Simulation summary

When Zr2AlSiGe [Imm2, orthorhombic] is calculated with PET-OMat-S (machine-learned potential), the shear modulus (Hill average) is 61.78 GPa, the Young's modulus (Hill average) is 158.0 GPa, the Poisson's ratio (Hill average) is 0.279, the longitudinal speed of sound in a polycrystal is 5.913 km/s, the transverse speed of sound in a polycrystal is 3.275 km/s and the elastic Debye temperature is 415.4 K.
We ran MACE-MPA-0 (machine-learned potential) on TaRu3AlZn [I4/mmm, tetragonal] and found that its shear modulus (Hill average) is 103.4 GPa, its Young's modulus (Hill average) is 265.0 GPa, its highest zone-centre vibration of the computed cell is 288.2 cm⁻¹, its energy of mixing from TaRu3Al2 and TaRu3Zn2 in the P4/mmm structure is -4.702 meV/atom, its Poisson's ratio (Hill average) is 0.282 and its longitudinal speed of sound in a polycrystal is 5.576 km/s.
We ran PET-MAD-S 1.6 (machine-learned potential) on BaPbS2 [Pm] and found that its shear modulus (Hill average) is 16.60 GPa, its Young's modulus (Hill average) is 42.97 GPa, its Poisson's ratio (Hill average) is 0.295, its longitudinal speed of sound in a polycrystal is 3.224 km/s, its transverse speed of sound in a polycrystal is 1.740 km/s and its elastic Debye temperature is 184.2 K.
We ran PET-OMat-S (machine-learned potential) on Ta4CoP [I422, tetragonal] and found that its shear modulus (Hill average) is 108.0 GPa, its Young's modulus (Hill average) is 277.5 GPa, its elastic constant C11 is 361.9 GPa, its elastic constant C12 is 152.4 GPa, its elastic constant C13 is 152.0 GPa and its elastic constant C33 is 306.9 GPa.
We ran PET-OMat-S (machine-learned potential) on KNa3Te2 [P-4m2, tetragonal] and found that its shear modulus (Hill average) is 8.07 GPa, its Young's modulus (Hill average) is 20.99 GPa, its elastic constant C11 is 29.30 GPa, its elastic constant C12 is 12.19 GPa, its elastic constant C13 is 11.20 GPa and its elastic constant C33 is 30.62 GPa.
When Ca3GaO [Pm-3m, cubic] is calculated with MACE-MPA-0 (machine-learned potential), the shear modulus (Hill average) is 30.84 GPa, the Young's modulus (Hill average) is 77.53 GPa, the elastic constant C11 is 76.94 GPa, the elastic constant C12 is 41.31 GPa, the elastic constant C44 is 44.53 GPa and the Poisson's ratio (Hill average) is 0.257.
We ran PET-OMAD-S (machine-learned potential) on infinite-layer SrCuO2 [P4/mmm] and found that its shear modulus (Hill average) is 65.63 GPa, its Young's modulus (Hill average) is 166.4 GPa, its elastic constant C11 is 258.6 GPa, its elastic constant C12 is 125.8 GPa, its elastic constant C13 is 47.67 GPa and its elastic constant C33 is 168.9 GPa.
We ran PET-MAD-S 1.6 (machine-learned potential) on TiMo2Pt [Ama2, orthorhombic] and found that its shear modulus (Hill average) is 79.70 GPa, its Young's modulus (Hill average) is 212.2 GPa, its Poisson's ratio (Hill average) is 0.331, its longitudinal speed of sound in a polycrystal is 5.215 km/s, its transverse speed of sound in a polycrystal is 2.619 km/s and its elastic Debye temperature is 350.5 K.
When KGaO2 [I-42d, tetragonal] is calculated with SevenNet-0 (machine-learned potential), the shear modulus (Hill average) is 25.57 GPa, the Young's modulus (Hill average) is 67.24 GPa, the elastic constant C11 is 127.8 GPa, the elastic constant C12 is 37.33 GPa, the elastic constant C13 is 49.68 GPa and the elastic constant C33 is 57.35 GPa.
When Rh [Fm-3m, cubic] is calculated with PET-OMAD-S (machine-learned potential), the shear modulus (Hill average) is 177.8 GPa, the Young's modulus (Hill average) is 438.9 GPa, the elastic constant C11 is 472.7 GPa, the elastic constant C12 is 176.0 GPa, the elastic constant C44 is 200.7 GPa and the Poisson's ratio (Hill average) is 0.234. In the lab, it shows a shear modulus of 148.9 GPa (polycrystal, 293 K), a Young's modulus of 372 GPa (298 K), a C11 of 413 GPa (single crystal), a C12 of 193.5 GPa (single crystal, 300 K), a C44 of 184.1 GPa (single crystal, 300 K) and a Poisson's ratio of 0.26 (fcc, 298 K, annealed).
When Pt2Pd2Co3Ni [C2/m, monoclinic] is calculated with EAM (force field), the shear modulus (Hill average) is 63.31 GPa, the Young's modulus (Hill average) is 173.0 GPa, the highest zone-centre vibration of the computed cell is 275.6 cm⁻¹, the Poisson's ratio (Hill average) is 0.366, the longitudinal speed of sound in a polycrystal is 4.720 km/s and the transverse speed of sound in a polycrystal is 2.167 km/s.
When Ni2CuAl5 [Pm, monoclinic] is calculated with MACE-MPA-0 (machine-learned potential), the shear modulus (Hill average) is 39.43 GPa, the Young's modulus (Hill average) is 106.9 GPa, the Poisson's ratio (Hill average) is 0.355, the longitudinal speed of sound in a polycrystal is 6.005 km/s, the transverse speed of sound in a polycrystal is 2.845 km/s and the elastic Debye temperature is 400.7 K.
When Ir4Ga3Al [P4/mmm, tetragonal] is calculated with PET-OMat-S (machine-learned potential), the shear modulus (Hill average) is 59.31 GPa, the Young's modulus (Hill average) is 162.9 GPa, the elastic constant C11 is 266.2 GPa, the elastic constant C12 is 185.7 GPa, the elastic constant C13 is 193.8 GPa and the elastic constant C33 is 254.2 GPa.
We ran PET-OMAD-S (machine-learned potential) on BeZn4Te5 [R3m, rhombohedral] and found that its shear modulus (Hill average) is 24.60 GPa, its Young's modulus (Hill average) is 63.47 GPa, its elastic constant C11 is 87.79 GPa, its elastic constant C12 is 33.20 GPa, its elastic constant C13 is 28.69 GPa and its elastic constant C33 is 97.27 GPa.
We ran PBEsol on SrCdS2O8 [R-3, rhombohedral] and found that its shear modulus (Hill average) is 28.32 GPa, its Young's modulus (Hill average) is 73.58 GPa, its elastic constant C11 is 107.8 GPa, its elastic constant C12 is 51.04 GPa and its elastic constant C13 is 43.23 GPa.
When AuCu4 [I4/m] is calculated with EAM (force field), the shear modulus (Hill average) is 19.07 GPa, the Young's modulus (Hill average) is 53.88 GPa, the elastic constant C11 is 129.8 GPa, the elastic constant C12 is 85.81 GPa, the elastic constant C13 is 95.85 GPa and the elastic constant C33 is 114.2 GPa.
When InAlGa2PSb3 [Cm, monoclinic] is calculated with PET-OMat-S (machine-learned potential), the shear modulus (Hill average) is 27.11 GPa, the Young's modulus (Hill average) is 68.48 GPa, the highest zone-centre vibration of the computed cell is 345.8 cm⁻¹, the energy of mixing from InGa3PSb3 and InAl3PSb3 in the R3m structure is 0.792 meV/atom, the Poisson's ratio (Hill average) is 0.263 and the Vickers hardness (empirical estimate) is 4.093 GPa.
We ran PBEsol on Cd4SSe2Te [R3m] and found that its shear modulus (Hill average) is 15.00 GPa, its Young's modulus (Hill average) is 40.92 GPa, its elastic constant C11 is 74.37 GPa, its elastic constant C12 is 39.78 GPa, its elastic constant C13 is 35.56 GPa and its elastic constant C33 is 80.84 GPa.
When Pt4CuAgGa2 [Cmmm, orthorhombic] is calculated with PET-OMat-S (machine-learned potential), the shear modulus (Hill average) is 41.67 GPa, the Young's modulus (Hill average) is 115.9 GPa, the highest zone-centre vibration of the computed cell is 207.8 cm⁻¹, the Poisson's ratio (Hill average) is 0.391, the longitudinal speed of sound in a polycrystal is 3.931 km/s and the transverse speed of sound in a polycrystal is 1.665 km/s.
When RuPtP [F-43m] is calculated with SevenNet-l3i5 (machine-learned potential), the shear modulus (Hill average) is 38.42 GPa, the Young's modulus (Hill average) is 109.2 GPa, the elastic constant C11 is 305.7 GPa, the elastic constant C12 is 194.2 GPa, the elastic constant C44 is 29.82 GPa and the Poisson's ratio (Hill average) is 0.421.
When CaIrAl3 [I4mm, tetragonal] is calculated with PET-OMat-S (machine-learned potential), the shear modulus (Hill average) is 26.01 GPa, the Young's modulus (Hill average) is 70.21 GPa, the elastic constant C11 is 101.0 GPa, the elastic constant C12 is 55.54 GPa, the elastic constant C13 is 68.67 GPa and the elastic constant C33 is 123.0 GPa.
When Cu2FeCl4 [I-42m, tetragonal] is calculated with PBEsol, the shear modulus (Hill average) is 10.03 GPa, the Young's modulus (Hill average) is 26.38 GPa, the highest zone-centre vibration of the computed cell is 318.9 cm⁻¹, the largest spin moment on one atom is 3.213 μB, the Poisson's ratio (Hill average) is 0.315 and the longitudinal speed of sound in a polycrystal is 3.166 km/s.
When Sc2LaBiO6 [Cc] is calculated with r2SCAN, the shear modulus (Hill average) is 66.89 GPa, the Young's modulus (Hill average) is 168.5 GPa, the highest zone-centre vibration of the computed cell is 689.4 cm⁻¹, the energy of mixing from ScBiO3 and ScLaO3 in the Cc structure is 13.15 meV/atom, the Poisson's ratio (Hill average) is 0.260 and the longitudinal speed of sound in a polycrystal is 5.629 km/s.
When Ta6AgPd3 [Amm2, orthorhombic] is calculated with EAM (force field), the shear modulus (Hill average) is 49.09 GPa, the Young's modulus (Hill average) is 133.4 GPa, the Poisson's ratio (Hill average) is 0.358, the longitudinal speed of sound in a polycrystal is 3.941 km/s, the transverse speed of sound in a polycrystal is 1.852 km/s and the elastic Debye temperature is 238.8 K.